Simulation summary

GeS in R3m, (11-20) surface, 7.5 Å film | DFT-PBEsol | ionization potential 4.88 eV [experiment: GeS (orthorhombic (GeS-type, Pnma)): ionisation energy 5.7 eV (photoemission)]
In2MnFeO6 in P-6m2 | DFT-PBEsol | lattice constant a 3.350 Å | lattice constant c 12.03 Å
Hg$_{2}$TeO$_{4}$ in P2/c | r2SCAN+D3(BJ) | energy of formation -0.66 eV per atom
LaRhGe$_{3}$(100) in I4mm, film thickness 6.7 Å | DFT-r2SCAN | density of states within about 0.2 eV of the Fermi level 0.326 states/eV per atom
CaCdAsBr in P-6m2, (11-20) surface, 9.6 Å film | DFT-PBEsol | mean distance to the nearest neighbour 2.686 Å | distance between the film's outermost nuclei 7.857 Å | shortest distance between two atoms 2.536 Å
SiO2, (100) film, about 8 Å thick | DFT-PBEsol | electron affinity 4.04 eV
BAlAsSb in P3m1 | DFT-PBEsol | energy of formation 0.36 eV per atom
Ti$_{3}$CN$_{2}$(10-10) in P-3m1, film thickness 7.9 Å | optB88-vdW | density of states within about 0.2 eV of the Fermi level 0.413 states/eV per atom
bcc In(001), film thickness 11.2 Å | PET-MAD-S 1.6 (machine-learned potential) | surface energy 0.47 J/m² [experiment: In (I4/mmm): mean surface energy 0.674 J/m² (high temperature, near melting point)]
Ti$_{4}$CN in Cmmm, Sn$_\text{Ti}$ center (next to 2 C and 1 N), on 1 of 16 sublattice sites | DFT-PBE (remark: doubtful: it includes the strain energy of another functional's geometry) | substitution energy 3.65 eV
ZrTiVN3 in P3m1 | MACE-MPA-0 (machine-learned potential) | lowest optical phonon at the zone centre (negative if imaginary) 111.6 cm⁻¹
In$_{2}$Ga$_{3}$As$_{5}$ in C2 | DFT-r2SCAN | mean electron mass 0.03 electron masses
Nb$_{6}$CN$_{2}$ in P-3m1, neutral C$_\text{i}$ center, 36-atom cell, chemical potentials of the pure elements | DFT-r2SCAN (remark: doubtful: it includes the strain energy of another functional's geometry) | defect formation energy -0.01 eV
GaAlO$_{3}$(0001) in R-3, film thickness 17.9 Å | HSE06@PBE | ionization potential 7.87 eV
TaNb$_{2}$C$_{3}$(001) in Immm, film thickness 14.3 Å | vdW-DF-cx (remark: doubtful: it includes the strain energy of another functional's geometry) | surface energy 3.52 J/m²
CaAg(010) in Cmcm, film thickness 5.7 Å | DFT-PBE (remark: doubtful) | surface energy 0.50 J/m²